{"formula": "iridium tetrafluoride (IrF4)", "sg": "Fdd2, no. 43", "case": "(100) surface plane, 11.7 Å film", "xc": "PBEsol", "net spin moment [μ_B/atom]": 0.36}
{"formula": "strontium orthostannate (Sr2SnO4)", "sg": "Cmce, no. 64", "case": "P_Sn, 25% P", "xc": "HSE06", "calculated widest band gap in the vicinity of the Fermi level [eV]": 3.791, "calculated gap between the highest occupied and lowest unoccupied levels [eV]": 0.000, "measured": "undoped Sr2SnO4 (Cmce): optical gap = 4.6 eV (roughly, at an unstated temperature, by optical absorption)"}
{"formula": "Ca6TiO8", "sg": "Fm-3m, no. 225", "xc": "SevenNet-l3i5 (machine-learned potential)", "bulk modulus K [GPa]": 100}
{"formula": "kesterite-type copper zinc germanium sulfide", "case": "Ta_Cu (site 1 of 2), 1 in 10", "xc": "PBEsol", "substitutional energy [eV]": 2.08}